Simulation summary

Compound  Symmetry  System  Theory  Calculated min. direct gap [eV]  measured
GeSc2Se2Te2  I-4m2  +2% biaxial strain in the (001) plane, other dimensions held  r²SCAN  0.899  -
Sc2SeTe2  -  sheet  HSE06  1.954  -
ZrSnO4  I-4m2  -  PBE  3.493  -
Al5BN6  #156  P = 10 GPa  GW (G0W0@PBE)  6.179  -
ordered Zr0.5Hf0.5O2  #115  biaxially strained by +2% in the (001) plane, cell otherwise fixed  PBEsol  4.000  -
hexagonal WO3  P6/mmm  at 5 GPa  PBE0@PBE  3.650  WO3 (P21/c) at ambient pressure: smallest direct gap 3.5 eV (direct optical gap, photoelectrochemical)
ordered LiTa0.5Nb0.5O3  #146  [1-100]–[11-20] shear strain: +4.5%  HSE06  4.942  -
ordered W0.5Mo0.5S2  #187  -  HSE06@PBE  2.090  W0.5Mo0.5S2 (alloy, P63/mmc): smallest direct gap 1.92 eV (80 K, reflectance)
AuAlSe2  Pmn21  +1.2% uniaxial strain along [100]  PBE0@PBE  1.741  -
rhombohedral BaTiO3  R3m  -2% biaxial strain in the (0001) plane  HSE06  4.227  unstrained BaTiO3 (tetragonal, P4mm): smallest direct gap 3.05 eV (single crystal, 298 K, from k^2 extrapolation, optical absorption edge)
diamond cubic Si  Fd-3m  -  GW (G0W0@PBE)  3.226  smallest direct gap 3.4 eV (diamond, approximate)
CdSc2Te4  #82  -4.5% axial strain in the [001] direction  HSEsol  2.610  -
Sr3HfTi2O9  #123  biaxially strained by +1.6% in the (110) plane, cell otherwise fixed  HSE06  3.522  -
SnPtSSe3  -  2D slab  HSE06@PBE  1.695  -
BaPbSn2O6  #38  -  HSE06@PBE  2.933  -
ordered Sn0.25Ge0.5Si0.25O2  #47  -0.75% (001) biaxial strain  PBEsol  1.484  -